formula & space group & system & experiment & method & remark & result \\
\hline
Ga$_3$AlO$_6$ & #146 & carriers: electrons & - & PBEsol, with HSE06's band energies & - & acoustic phonons' share of the electrons' resistance, to the nearest 5% 5 %; electrons' density-of-states mass on HSE06's bands 0.30 mₑ \\
PaB12 & P63/mmc & - & - & r2SCAN & - & formation energy -0.20 eV/atom \\
Co$_{20}$Zn$_3$B$_6$ & #225 & - & - & r2SCAN & - & volume 9.8 Å³/atom \\
HgTe & Pnnm & - & HgTe (F-43m): cohesive energy 295 kJ/mol (heats of formation); HgTe (zincblende, F-43m): density 8.12 g/cm³ (calculated from unit cell) & r²SCAN+rVV10 & - & density 8.23 g/cm³; cohesive energy 1.78 eV/atom \\
Mg$_{30}$FeVO$_{32}$ & #123 & - & - & r²SCAN+U & the magnetic order is undecided & largest atomic moment 3.45 μB; magnetisation 0.14 T; lead of parallel spins over the best other order 0.0 meV per magnetic atom \\
Ba$_4$Pt & #65 & - & - & r²SCAN+rVV10 & the magnetic order is undecided & net magnetic moment 0.08 μB/atom \\
As$_2$Te$_2$Se & #166 & temperature: 600, bands: hse06, carriers: electrons, doping: 19 & - & r²SCAN's bands fitted to HSE06's (with spin-orbit coupling) & - & band gap of the bands used, in HSE06 with spin-orbit coupling 0.62 eV \\
(NO)(AsF$_6$) & #205 & - & - & r²SCAN+rVV10 & - & bulk modulus 28 GPa \\
CaSO$_4$ & #63 & - & highest zone-centre phonon 1160 cm⁻¹ (Raman) & a learned potential, harmonic, on a structure that the potential relaxed and DFT didn't & - & lowest optical phonon at Γ (negative if imaginary) by a learned potential -54 cm⁻¹; highest phonon at Γ without the LO shift by a learned potential 1272 cm⁻¹; lowest phonon among the waves that double the cell (negative if imaginary) by a learned potential -64 cm⁻¹; most imaginary phonon (negative, or 0 if there is none) by a learned potential -64 cm⁻¹; top of the phonon spectrum by a learned potential 1278 cm⁻¹ \\
HfTi$_2$N$_2$ & #71 & - & - & r2SCAN & - & calculated band gap 0.00 eV \\
Cr$_4$AlB$_4$ & #71 & spin-orbit: if heavy & - & phonons alone in r²SCAN, at 300 K & - & phonon-limited resistivity at 300 K in r2SCAN, with any correction for spin-orbit coupling 26.75 μΩ cm; mean free path of electrons at 300 K in r2SCAN, with any correction for spin-orbit coupling 9.8 nm \\
LiCr(TeO$_3$)$_2$ & #143 & - & - & r²SCAN+U, with HSE06's ε∞ & - & largest longitudinal piezoelectric voltage coefficient 337.8 mV m/N; largest coupling of a longitudinal thickness vibration 29.5 %; largest coupling of a shear thickness vibration 50.2 %; largest harvesting figure e31,f²/ε 12.7 GPa \\
ZnWN$_2$ & #156 & - & - & HSE06 & - & calculated band gap 0.44 eV \\
Hf$_2$TiSiO$_8$ & #82 & - & - & r2SCAN & - & volume 10.2 Å³/atom \\
PbSn$_9$O$_{20}$ & #10 & wavelength: 355, thickness: 2000, diameter: 50, bias: 3, gap: HSE06, bands: semilocal & - & AMSET (on r²SCAN's bands) & - & mobility of electrons in the photodiode 288.0 cm²/(V s); mobility of holes in the photodiode 15.2 cm²/(V s) \\
TlNi2O4 & Fd-3m & (331) surface & - & r2SCAN & - & surface energy 1.17 J/m2 \\
InWN$_2$ & #187 & spin-orbit: if heavy & - & Eliashberg theory (on r²SCAN's linear response, with PBEsol's spin-orbit correction) & - & superconducting temperature by isotropic Eliashberg theory in r2SCAN, with any correction for spin-orbit coupling 12.3 K; superconducting temperature by anisotropic Eliashberg theory in r2SCAN, with any correction for spin-orbit coupling 12.7 K; electron-phonon coupling λ in r2SCAN, with any correction for spin-orbit coupling 0.80; logarithmic mean energy of the phonons that couple in r2SCAN, with any correction for spin-orbit coupling 31.2 meV; Sommerfeld coefficient γ in r2SCAN, with any correction for spin-orbit coupling 7.42 mJ/(mol K²); London penetration depth without defects in r2SCAN, with any correction for spin-orbit coupling 56 nm \\
Pb(CN)I & #156 & - & - & HSE06 with spin-orbit coupling & - & share of the conduction edge's spins on one axis in HSE06 50 %; spin splitting at the conduction edge in HSE06 64 meV; band gap with spin-orbit coupling in HSE06 2.62 eV; share of the valence edge's spins on one axis in HSE06 50 %; spin splitting at the valence edge in HSE06 63 meV; linear coefficient of the valence edge's spin splitting in HSE06 0.55 eV Å \\
Ca2Ni & Pnma & - & - & r2SCAN & - & volume 29.0 Å³/atom \\
GeAs & #194 & - & - & HSE06+D3 & - & formation energy 0.00 eV/atom \\
Y$_5$Ru$_2$O$_{12}$ & #12 & - & - & r²SCAN, Reuss's bound at 300 K & - & Reuss bulk modulus at 300 K by r2SCAN 161.2 GPa \\
In$_2$Al$_3$BiSb$_4$ & #160 & - & - & HSE06+D3 & - & calculated least direct gap 1.04 eV \\
Tl2BeSiS4 & C2 & - & - & r²SCAN with independent particles and HSE06's gap & - & Abbe number 12.7; spread of the onset of absorption between polarisations 0.17 eV; electronic permittivity by independent particles 5.66; limiting solar efficiency of a film 500 nm thick 2.7 %; absorption coefficient at 589 nm 0.00 per μm \\
Li$_2$Ca$_{11}$Si$_4$S$_{14}$ & #164 & - & - & r²SCAN+rVV10 & - & density 2.48 g/cm³; energy above competing phases 34 meV/atom; cohesive energy 4.87 eV/atom \\
Sn$_2$GeSi & #122 & - & - & r²SCAN's harmonic phonons, and in part a learned potential's expansion of a structure that it relaxed and DFT didn't & - & zero-point shift of the gap, with r2SCAN's phonons -54 meV; shift of the gap at 300 K from the static crystal's, with r2SCAN's phonons -118 meV; change of the gap with temperature near 300 K, with r2SCAN's phonons -0.337 meV/K \\
UVB$_2$O$_6$ & #148 & temperature: 300, grain: 50, mass of: U, mass: 175.0 & - & Boltzmann equation in PET-OMat, on a structure that the potential relaxed and DFT didn't, with U's mass set to 175 & - & mean lattice thermal conductivity in grains of 50 nm at 300 K by the Boltzmann equation in a learned potential, with one element's mass changed 4.31 W/(m K) \\
HfCu & #8 & - & - & r2SCAN & - & formation energy -0.14 eV/atom \\
C54 NbSi$_2$ & - & - & NbSi2 (P6222): shear modulus 153.2 GPa (single crystal, resonant ultrasound spectroscopy), Young's modulus 362 GPa & r2SCAN & - & shear modulus 130 GPa; Young's modulus 310 GPa \\
Mg5ZrTa2N8 & C2/m & - & - & r2SCAN & - & net magnetic moment 0.00 μB/atom \\
ZnPtS$_2$ & #131 & - & - & r2SCAN & - & volume 19.2 Å³/atom \\
ThBi2 & P4/nmm & - & volume 31.27 Å³/atom (diffraction) & r²SCAN+rVV10 & - & volume 31.8 Å³/atom \\
Mg$_3$PdP$_2$ & #115 & - & - & r2SCAN & - & volume 18.0 Å³/atom \\